{"formula": "Ni2SiO4", "sg": "Fd-3m", "case": "Li substituting for Ni, 1 in 8", "xc": "DD-PBE0", "calculated widest gap near the Fermi level [eV]": 2.165, "calculated gap between filled and empty levels [eV]": 0.000, "net spin moment of the cell [μB]": 13, "largest spin moment on one atom [μB]": 1.653}
{"formula": "MgPb2SnSe4", "sg": "P-1", "case": "Cl substituting for Se (next to 1 Mg, 3 Pb and 2 Sn), 1 in 16", "xc": "HLE17", "calculated widest gap near the Fermi level [eV]": 1.113, "calculated gap between filled and empty levels [eV]": 0.000}
{"formula": "rhombohedral Sb2Te3", "sg": "R-3m", "case": "Li substituting for Sb, 1 in 14", "xc": "r²SCAN+rVV10", "calculated widest gap near the Fermi level [eV]": 0.516, "calculated gap between filled and empty levels [eV]": 0.000, "expt.": "undoped Sb2Te3 (R-3m): band gap 0.3 eV (300 K)"}
{"formula": "baddeleyite-type TiO2", "sg": "P21/c", "case": "Cu substituting for Ti, 1 in 8", "xc": "DFT-HSE06", "calculated widest gap near the Fermi level [eV]": 2.067, "calculated gap between filled and empty levels [eV]": 1.040, "net spin moment of the cell [μB]": 1, "largest spin moment on one atom [μB]": 0.568, "expt.": "undoped TiO2 (phase not stated): band gap 3.0 eV (bulk)"}
{"formula": "MoWS2Se2", "sg": "Pmn21, No. 31", "case": "Nb incorporated on the W sublattice (Nb_W), substituted fraction x = 1/4", "xc": "rVV10", "calculated widest gap near the Fermi level [eV]": 0.483, "calculated gap between filled and empty levels [eV]": 0.000, "expt.": "MoWS2Se2 (alloy, P63/mmc): optical gap 1.74 eV (nanostructure, UV-Vis absorbance)"}
{"formula": "chalcopyrite silver aluminum sulfide", "sg": "I-42d, No. 122", "case": "Sn incorporated on the S sublattice (Sn_S), dopant: Sn, 25%", "xc": "DFT-HSE06", "calculated widest gap near the Fermi level [eV]": 1.146, "calculated gap between filled and empty levels [eV]": 1.146, "expt.": "undoped AgAlS2 (I-42d): band gap 3.13 eV (single crystal, room-temperature gap)"}
{"formula": "SnZnPAs", "sg": "I212121, No. 24", "case": "Be incorporated on the Zn sublattice (Be_Zn), substituted fraction x = 1/8", "xc": "DFT-HSE06", "calculated widest gap near the Fermi level [eV]": 1.266, "calculated gap between filled and empty levels [eV]": 1.266}
{"formula": "SnZr3O8", "sg": "P-43m, No. 215", "xc": "DFT-HSE06", "calculated widest gap near the Fermi level [eV]": 5.774, "calculated gap between filled and empty levels [eV]": 5.774}
{"formula": "CsLaCdTe3", "sg": "Cmcm", "case": "neutral La-on-Cd antisite, 36-atom cell", "xc": "DFT-HSE06", "calculated widest gap near the Fermi level [eV]": 1.709, "calculated gap between filled and empty levels [eV]": 0.728, "net spin moment of the cell [μB]": 1, "largest spin moment on one atom [μB]": 0.252}
{"formula": "AgH3NBr", "sg": "P21/m, No. 11", "case": "P incorporated on the N sublattice (P_N), substituted fraction x = 1/12", "xc": "DFT-HSE06", "calculated widest gap near the Fermi level [eV]": 3.636, "calculated gap between filled and empty levels [eV]": 3.636}
{"formula": "monoclinic yttrium niobate", "case": "Cd incorporated on the Y sublattice (Cd_Y), substituted fraction x = 1/4", "xc": "DFT-HSE06", "calculated widest gap near the Fermi level [eV]": 4.543, "calculated gap between filled and empty levels [eV]": 0.223, "net spin moment of the cell [μB]": 1, "largest spin moment on one atom [μB]": 0.219, "expt.": "undoped YNbO4 (C2/c): band gap 4.1 eV"}
{"formula": "AlSc3O6", "sg": "C2/m, No. 12", "case": "Y incorporated on the Sc sublattice (Y_Sc) (5-fold site), substituted fraction x = 1/12", "xc": "HISS", "calculated widest gap near the Fermi level [eV]": 5.984, "calculated gap between filled and empty levels [eV]": 5.984}
{"formula": "Ta2Zn3O8", "sg": "C2/c, No. 15", "case": "Ca incorporated on the Zn sublattice (Ca_Zn) (site 2 of 2), substituted fraction x = 1/6", "xc": "HISS", "calculated widest gap near the Fermi level [eV]": 6.252, "calculated gap between filled and empty levels [eV]": 6.252, "expt.": "undoped Ta2Zn3O8 (C2/c): band gap 4.5 eV (powder, UV-Vis diffuse reflectance)"}
{"formula": "Pb2As3O6Br", "sg": "P21/m", "case": "Cl substituting for Br, 1 in 4", "xc": "DFT-HSE06", "calculated widest gap near the Fermi level [eV]": 4.477, "calculated gap between filled and empty levels [eV]": 4.477}
{"formula": "In5P4Sb", "sg": "Cm, No. 8", "case": "neutral Sb interstitial (Sb_i), calculated in a cell of 30 atoms", "xc": "DFT-HSE06", "calculated widest gap near the Fermi level [eV]": 0.718, "calculated gap between filled and empty levels [eV]": 0.000}
{"formula": "Li2CsSb", "sg": "Pmmn, No. 59", "case": "neutral Li vacancy (V_Li), calculated in a cell of 32 atoms", "xc": "DFT-PBEsol", "calculated widest gap near the Fermi level [eV]": 0.897, "calculated gap between filled and empty levels [eV]": 0.000}
{"formula": "GaInSe2", "sg": "P-6m2, No. 187", "case": "Cl incorporated on the Se sublattice (Cl_Se) (site 2 of 4), substituted fraction x = 1/24", "xc": "HSE06+D3(BJ)", "remark": "doubtful", "calculated widest gap near the Fermi level [eV]": 1.010}
{"formula": "W2InRbO8", "sg": "P-3m1, No. 164", "case": "P incorporated on the O sublattice (P_O) (1-fold site), dopant: P, 12.5%", "xc": "WC", "calculated widest gap near the Fermi level [eV]": 2.064, "calculated gap between filled and empty levels [eV]": 0.000}
{"formula": "SrRaBr4", "sg": "R-3m, No. 166", "case": "neutral Ra interstitial (Ra_i), calculated in a cell of 24 atoms", "xc": "DFT-HSE06", "calculated widest gap near the Fermi level [eV]": 4.695, "calculated gap between filled and empty levels [eV]": 0.095, "net spin moment of the cell [μB]": 2, "largest spin moment on one atom [μB]": 0.292}
{"formula": "3R-copper aluminum oxide", "case": "Pb incorporated on the Cu sublattice (Pb_Cu), dopant: Pb, 25%", "xc": "mBEEF", "calculated widest gap near the Fermi level [eV]": 0.773, "calculated gap between filled and empty levels [eV]": 0.000}
{"formula": "LiBC4N4 (lithium tetracyanoborate)", "sg": "P-43m, No. 215", "xc": "AM05", "calculated widest gap near the Fermi level [eV]": 6.475, "calculated gap between filled and empty levels [eV]": 6.475}
{"formula": "Bi2MgBa2", "sg": "C2/c, No. 15", "xc": "DFT-HSE06", "calculated widest gap near the Fermi level [eV]": 1.099, "calculated gap between filled and empty levels [eV]": 1.099}
{"formula": "stannite HgCu2GeS4", "sg": "I-42m, No. 121", "case": "Hf incorporated on the Cu sublattice (Hf_Cu), substituted fraction x = 1/8", "xc": "DFT-HSE06", "calculated widest gap near the Fermi level [eV]": 0.663, "calculated gap between filled and empty levels [eV]": 0.000, "expt.": "undoped HgCu2GeS4 (high-temperature orthorhombic, Pmn21): band gap 1.6 eV"}
{"formula": "NpNa4O5", "sg": "I4/m, No. 87", "xc": "PBE0", "remark": "doubtful", "calculated widest gap near the Fermi level [eV]": 4.796}